DFT results

compound, space group, case, functional, result, measured
C2H2N2Se, Cmcm, -, r²SCAN+D4, magnetic moment 0.00 μB/atom, -
NiAs-type PtSb, P63/mmc, compare: mixture, GGA-PBEsol, volume in PBEsol 20.60 Å³ per atom; formation energy in PBEsol -0.412 eV per atom, "volume = 20.10 Å³/atom (diffraction), formation enthalpy = -105 kJ/mol (298.15 K, direct synthesis calorimetry)"
magnesium hydroxychloride, P2_1/m, -, rev-vdW-DF2, formation energy -1.96 eV/atom, Mg(OH)Cl (phase not stated): formation enthalpy = -799.6 kJ/mol (298 K)
zincblende manganese telluride, -, -, r²SCAN+rVV10, density 4.91 g/cm³; energy above competing phases 17 meV/atom; cohesive energy 3.52 eV/atom, "MnTe (P63/mmc): cohesive energy = 585 kJ/mol (heats of formation); MnTe (α, NiAs type, P63/mmc): density = 6.14 g/cm³ (from older lattice constants, X-ray lattice constants)"
UFe2SiC, Cmcm, -, r²SCAN, density 9.46 g/cm³; energy above competing phases 8 meV/atom; cohesive energy 5.71 eV/atom; states at Fermi level 0.70 per eV per atom, -
ScIr3B, Pm-3m, -, GGA-PBE, volume 14.2 Å³/atom, volume = 12.79 Å³/atom (diffraction)
NaMn2F6, P4_2/mnm, -, GGA-PBE, largest atomic moment 3.74 μB; magnetisation 0.89 T; size of the spin polarisation at Fermi level 100 %; lead of parallel spins over the best other order 3 meV per magnetic atom, -
RbHg2F6, Fm-3m, -, r²SCAN, shear modulus 19 GPa; Young's modulus 51 GPa, -
LaPtBr, P4/nmm, -, r²SCAN+rVV10, volume 25.1 Å³/atom, -
K2LiCuS2, P-4m2, -, r²SCAN, formation energy -1.10 eV/atom, -
Tl3Zn2F7, R3m, -, HSE, calculated band gap 4.86 eV, -
Cu3NbTe3S, R3m, -, r²SCAN+rVV10, formation energy -0.42 eV/atom, -